ordered Si0.25Ge0.75C [P-43m], +1% uniaxial strain along [001] by AM05 → computed smallest direct gap 1.626 eV
rock salt ZrN by PBEsol (remark: without LO-TO splitting) → highest optical phonon frequency at Γ 501 cm⁻¹
Al5CuTa2 [P4/mmm], on the lattice of Mo2CuAl5 by PBE → average distance from each atom to its closest neighbor 2.672 angstrom, ⟨d⟩ from the Ta site to its 12 NNs 2.760 angstrom
PtZrSi [F-43m] by PBE → crystal density 9.063 g/cm3, average distance from each atom to its closest neighbor 2.655 angstrom, unit cell dimension a 6.131 angstrom, ⟨d⟩ from the Zr site to its 4 NNs 2.655 angstrom
PbCa2BaO [P4/mmm] by RPBE → volume per atom 28.5 Å^3/atom
ordered AlP0.5As0.5 [Cm], -0.5% uniaxial strain along [100] by PBEsol → unit cell dimension a 13.00 angstrom, cell length b 3.945 angstrom, c-axis lattice parameter 6.831 angstrom, crystal density 3.078 g/cm3, average distance from each atom to its closest neighbor 2.388 angstrom, shortest Al–neighbor distance in the first coordination shell 2.367 angstrom
TaScMg2 [Pmm2], +2% biaxial strain in the (001) plane, other dimensions held by PBEsol → density of states N(E) averaged over approximately EF ± 0.2 eV 0.972 states/eV per atom, E(ε) − E(0) 7.412 meV atom⁻¹, mean biaxial stress (tension positive) 2.988 GPa
B2 AlNi, -1% biaxial strain in the (001) plane by MEAM (force field) → minimum optical phonon frequency ω_min at the Γ point (imaginary modes negative) 306.7 cm⁻¹
WVO5 [I4mm], at 2.5 GPa by PBE → density of states N(E) averaged over approximately EF ± 0.2 eV 0.314 states/eV per atom
TiMnCl6, isolated sheet, -2.4% biaxial strain in its plane by PBE → electron affinity (EA) 5.45 eV
cubic BAs [F-43m] by PBE → computed smallest direct gap 3.246 eV; vs expt.: smallest direct gap = 4.12 eV (298 K, ellipsometry)
Hf2Zr2S7Se [Cm] by PBEsol → volume per atom 22.7 Å^3/atom
Cd2SrSb2 [P-3m1] by LDA → density of states N(E) averaged over approximately EF ± 0.2 eV 0.040 states/eV per atom
MoHfO5 [Cm], Cm order with 71% unlike pairs by PET-MAD-S 1.6 (machine-learned potential) → incompressibility 110 GPa
CoFe3 [Cmmm], +1.6% uniaxial strain along [100] by PBEsol → unit cell dimension a 2.829 angstrom, cell length b 3.943 angstrom, c-axis lattice parameter 7.885 angstrom, crystal density 8.552 g/cm3, average distance from each atom to its closest neighbor 2.418 angstrom, shortest Fe–neighbor distance in the first coordination shell 2.415 angstrom
AlRu [P213] by PET-MAD-S 1.6 (machine-learned potential) → minimum optical phonon frequency ω_min at the Γ point (imaginary modes negative) 107.1 cm⁻¹
Ta5As4 [I4/m] by PBE → ΔHf -0.51 eV/atom
ordered AlSb0.75P0.25 [Amm2], Ima2 order by HSE06@PBE → computed band gap 0.96 eV
ZnO [P42/mmc] by MACE-MPA-0 (machine-learned potential) → volume per atom 12.3 Å^3/atom; vs expt.: ZnO (P63mc): volume = 11.80 Å³/atom (diffraction)
rutile VO2 [P42/mnm], at 10 GPa by r2SCAN → density of states N(E) averaged over approximately EF ± 0.2 eV 0.815 states/eV per atom
HfAl2BaO6 [P4/mmm] by MACE-MPA-0 (machine-learned potential) (remark: without LO-TO splitting) → highest optical phonon frequency at Γ 842 cm⁻¹
Ni3VLi3O8 [R-3m] by PBE → volume per atom 9.4 Å^3/atom
NiCuF4 [Cmmm] by WC (remark: doubtful: it includes the strain energy of another functional's geometry) → ΔHf -1.59 eV/atom
WZrN2 [Pmm2] by PET-OMat-S (machine-learned potential) → volume per atom 11.2 Å^3/atom
B2 RuZr [Pm-3m], at 20 GPa by MS2 → volume per atom 15.7 Å^3/atom; vs expt.: RuZr (Pm-3m) at ambient pressure: volume = 17.21 Å³/atom (diffraction)
AlGa2PAs2 [P3m1] by PBE (remark: doubtful) → average high-frequency dielectric constant 11.52
InBPAs [R3m] by LDA → volume per atom 19.0 Å^3/atom
VBiCs4Cl12 [R-3m] by PBE → crystal density 3.260 g/cm3, average distance from each atom to its closest neighbor 2.753 angstrom, unit cell dimension a 7.617 angstrom, c-axis lattice parameter 37.01 angstrom, ⟨d⟩ from the V site to its 6 NNs 2.303 angstrom
ordered Hf0.25Zr0.75O2 [Amm2] by PBE → unit cell dimension a 3.615 angstrom, cell length b 7.226 angstrom, c-axis lattice parameter 10.54 angstrom, crystal density 7.001 g/cm3, average distance from each atom to its closest neighbor 2.074 angstrom, shortest O–neighbor distance in the first coordination shell 2.064 angstrom
As4NI [P3m1] by rev-vdW-DF2 → density of states N(E) averaged over approximately EF ± 0.4 eV 0.325 states/eV per atom
NbInO4 [I41md], at 15 GPa by PBEsol → computed band gap 2.34 eV
ordered Sn0.4Ge0.2Si0.4 [R3m], +1% biaxial strain in the (0001) plane by LAK → density of states N(E) averaged over approximately EF ± 0.2 eV 0.018 states/eV per atom